Simulation summary

Calculations on CdZn3Se2Te2 [Pm] (at 0.5 GPa) with MACE-MPA-0+D3(BJ) (machine-learned potential) yield a volume of 26.6 Å³/atom. Calculations on InGaSeTe [R3m] (+0.5% biaxial strain in the (0001) plane) with PBE+D4 yield a volume of 29.6 Å³/atom. Calculations on fluorite-type cobalt disilicide (ε_[111] = +2%, uniaxial) with GFN1-xTB (tight binding) yield a volume of 13.8 Å³/atom. Experimentally, unstrained CoSi2 (Fm-3m) has a volume of 12.87 Å³/atom (diffraction). Calculations on orthorhombic molybdenum vanadium sulfide Mo3VS8 [Imm2] (ε_[001] = +1.5%, uniaxial) with GFN1-xTB (tight binding) (remark: doubtful: it relaxed to a cell whose proportions differ from the given one's by over 8%) yield a volume of 17.4 Å³/atom.